crystal, symmetry, system, experiment, functional, volume [Å³ per atom]
orthorhombic Ag2CrO4, -, -, volume = 13.99 Å³/atom (diffraction), r²SCAN+U, 13.7
trigonal SnGeO3, "P-31c, trigonal", -, -, HSE06+D3, 14.2
trigonal Ti3Nb2Ge3, "P3, trigonal", -, -, r2SCAN, 16.3
hexagonal CaRu3B2, "P6/mmm, hexagonal", -, -, PBEsol, 12.9
BaAl2Si2, I4/mmm, -, "BaAl2Si2 (Pnma): volume = 23.17 Å³/atom (90 K, diffraction)", r2SCAN, 23.0
hexagonal Mg6In2Sn, "P-62m, hexagonal", -, -, r2SCAN, 22.7
rhombohedral NaAuF6, "R-3, rhombohedral", -, -, r2SCAN, 14.3
monoclinic KBaNiF7, "P2_1/m, monoclinic", without spin polarization, -, r²SCAN+U, 15.2
tetragonal CaB2C2, "I4/mcm, tetragonal", -, -, r²SCAN+rVV10, 10.5
tetragonal TiPd2Al7, "I4/mmm, tetragonal", -, -, r2SCAN, 16.5
hexagonal ZrTe2, "P6_3mc, hexagonal", -, -, r²SCAN+D4, 32.2
Ba2Pt2Ag, Cmce, -, -, r2SCAN, 26.3
tetragonal TaW6Mo2As, "P4/nmm, tetragonal", -, -, r2SCAN, 16.1
orthorhombic Co2NiAl3, "Cmcm, orthorhombic", -, -, r2SCAN, 11.6
monoclinic LiCo2O4, "P2/m, monoclinic", -, -, r²SCAN+U, 9.3
orthorhombic ordered Mg0.5Zn2.5N2, "Pmmn, orthorhombic", -, -, r2SCAN, 11.7